HSE predicts that KLuO2 (R-3m) has a volume of 15.4 Å³/atom.
r²SCAN predicts that Mn3SnH (Pm-3m) has a volume of 13.0 Å³/atom.
r²SCAN predicts that Sr3Zn4 (Immm) has a volume of 28.8 Å³/atom.
r²SCAN+rVV10 predicts that AgMg2GaTe4 (Pmn21) has a volume of 31.8 Å³/atom.
Experiment gives Rb2MnCl6 (Fm-3m) a volume of 26.45 Å³/atom (diffraction). r²SCAN gives Rb2MnCl6 (Fm-3m) a volume of 27.0 Å³/atom.
rev-vdW-DF2 predicts that Ga2AlN3 (Cmc21) has a volume of 11.3 Å³/atom.
r²SCAN+rVV10 gives SrPtSi (P213) a volume of 22.8 Å³/atom.
r²SCAN predicts that TaBe2B2 (I4/mmm) has a volume of 8.6 Å³/atom.